DFT results

AM05 predicts that Mg4SSeTe2 (C2/m) has a reciprocal of the direction-averaged inverse hole effective mass of 0.300 m_e. r2SCAN+D3(BJ)-ATM gives C3H6Cl6Si3 (P-1) (at 2 GPa) a reciprocal of the direction-averaged inverse hole effective mass of 2.704 m_e. rVV10 gives SeSn (P21/m) a reciprocal of the direction-averaged inverse hole effective mass of 0.175 m_e. In the lab, SeSn (Pnma) shows a hole mass of 0.35 m_e (photoemission). r2SCAN+SOC predicts that La2O5Si (C2/c) has a reciprocal of the direction-averaged inverse hole effective mass of 2.172 m_e. r2SCAN meta-GGA gives Pb5S2SeTe2 (I4mm) (at 0.5 GPa) a reciprocal of the direction-averaged inverse hole effective mass of 0.308 m_e. GGA-PBEsol gives BiO4Ta (P2/c) (in the InTaO4 lattice) a reciprocal of the direction-averaged inverse hole effective mass of 1.009 m_e, a Voigt–Reuss–Hill shear modulus of 32.72 GPa, a Young's modulus (Voigt–Reuss–Hill average) of 88.18 GPa, a VRH Poisson's ratio of 0.347 and a longitudinal wave velocity of the polycrystalline aggregate of 3.673 km/s. v2-sregTM gives CaCu2Se2 (P-3m1) a reciprocal of the direction-averaged inverse hole effective mass of 0.314 m_e. GGA-PBEsol gives CaLi4As2 (C2/m) (on the lattice of CaLi4P2) a reciprocal of the direction-averaged inverse hole effective mass of 0.329 m_e. TASK predicts that HfS3 (P21/m) (uniaxially strained by +3% along [100], zero transverse strain) has a reciprocal of the direction-averaged inverse hole effective mass of 0.850 m_e. GGA-PBEsol predicts that CSi (P3m1) (+2% axial strain in the [1-100] direction) has a reciprocal of the direction-averaged inverse hole effective mass of 0.637 m_e, a median ħω of optical transitions of 7.090 eV, a strain energy per atom of 5.854 meV per atom and a uniaxial stress (+ tensile, − compressive) of 9.083 GPa. In experiments on unstrained CSi (alpha, wurtzite, P63mc), the hole mass is 1 m_e (300 K). r2SCAN+D3(BJ) predicts that Ga4Se3Te (R3m) has a reciprocal of the direction-averaged inverse hole effective mass of 0.308 m_e and a configurational energy (Pm ordering taken as zero) of -4.838 meV per atom. AM05 predicts that Hg3Mg2S6Zn (P3m1) has a reciprocal of the direction-averaged inverse hole effective mass of 0.338 m_e. r2SCAN+rVV10 gives Li2MoS4 (I-42m) a reciprocal of the direction-averaged inverse hole effective mass of 1.419 m_e. r2SCAN meta-GGA predicts that S4SeSr5 (C2/m) has a reciprocal of the direction-averaged inverse hole effective mass of 0.551 m_e. GGA-PBEsol gives O9Pb3SnTi2 (Cm) a reciprocal of the direction-averaged inverse hole effective mass of 0.605 m_e. r2SCAN meta-GGA gives PbRb2Te2 (Ibam) (+1.5% biaxial strain parallel to (001), zero out-of-plane strain) a reciprocal of the direction-averaged inverse hole effective mass of 1.672 m_e, a strain energy per atom of 2.090 meV per atom and an average in-plane normal stress (+ tensile, − compressive) of 0.469 GPa. rev-vdW-DF2 predicts that 2H-WS2 (P63/mmc) (+3.6% shear strain between [11-20] and [1-100]) has a reciprocal of the direction-averaged inverse hole effective mass of 0.709 m_e. In the lab, WS2 (single-layer 2H, P63/mmc) shows a hole mass of 0.45 m_e (monolayer, doped, 85 K, ARPES). GGA-PBEsol gives Al2PSb (I-42d) (uniaxially strained by -2.4% along [100], zero transverse strain) a reciprocal of the direction-averaged inverse hole effective mass of 0.285 m_e, a strain energy per atom of 4.627 meV per atom and a uniaxial stress (+ tensile, − compressive) of -2.486 GPa. DFT-LDA gives Ga2In4SSe5 (P3m1) (at 8 GPa) a reciprocal of the direction-averaged inverse hole effective mass of 0.251 m_e. GGA-PBEsol gives Ca6HfS8 (Fm-3m) (-3% axial strain in the [111] direction) a reciprocal of the direction-averaged inverse hole effective mass of 0.576 m_e, a strain energy per atom of 5.139 meV per atom and a uniaxial stress (+ tensile, − compressive) of -2.237 GPa. GGA-PBEsol gives La2O3 (Pnma) (+1% biaxial strain in the (100) plane) a reciprocal of the direction-averaged inverse hole effective mass of 2.416 m_e, a strain energy per atom of 1.485 meV per atom and an average in-plane normal stress (+ tensile, − compressive) of 1.683 GPa. HSE06 hybrid DFT predicts that Hf2LiO6Sc (R3) (in the LiScPb2O6 lattice) (remark: doubtful) has a reciprocal of the direction-averaged inverse hole effective mass of 2.776 m_e. HLE16 gives Cs3SbO4 (Imm2) (remark: doubtful) a reciprocal of the direction-averaged inverse hole effective mass of 7.199 m_e. rMGGAC gives SbTaO4 (Cmc21) a reciprocal of the direction-averaged inverse hole effective mass of 2.356 m_e. vdW-DF2 gives magnesite (MgCO3) (R-3c) a reciprocal of the direction-averaged inverse hole effective mass of 3.123 m_e. r2SCAN meta-GGA predicts that PbTiGe2O7 (C2) (on the lattice of CaTiGe2O7) has a reciprocal of the direction-averaged inverse hole effective mass of 1.690 m_e. AM05 gives 2H-SZn (+3% equibiaxial strain in (11-20)) a reciprocal of the direction-averaged inverse hole effective mass of 0.435 m_e, a strain energy per atom of 14.34 meV per atom and an average in-plane normal stress (+ tensile, − compressive) of 4.037 GPa. Measurements on unstrained SZn (P63mc) find a hole mass of 0.49 m_e (in the basal plane, top). DFT-LDA gives Pb5S2Se2Te (C2/m) (remark: doubtful) a reciprocal of the direction-averaged inverse hole effective mass of 0.104 m_e. GGA-PBEsol predicts that FLaS (P4/nmm) (+0.5% equibiaxial strain in (001)) has a reciprocal of the direction-averaged inverse hole effective mass of 1.070 m_e, a strain energy per atom of 0.437 meV per atom and an average in-plane normal stress (+ tensile, − compressive) of 0.758 GPa. rVV10 gives Pb6H18F2N2Pd (C2/m) a reciprocal of the direction-averaged inverse hole effective mass of 0.519 m_e. r2SCAN+D3(BJ) predicts that C6H7NO3 (P21/m) (remark: doubtful) has a reciprocal of the direction-averaged inverse hole effective mass of 2.623 m_e. r2SCAN meta-GGA predicts that CsH (Pm-3m) (+3% equibiaxial strain in (111)) has a reciprocal of the direction-averaged inverse hole effective mass of 0.531 m_e, a strain energy per atom of 3.133 meV per atom and an average in-plane normal stress (+ tensile, − compressive) of 0.626 GPa.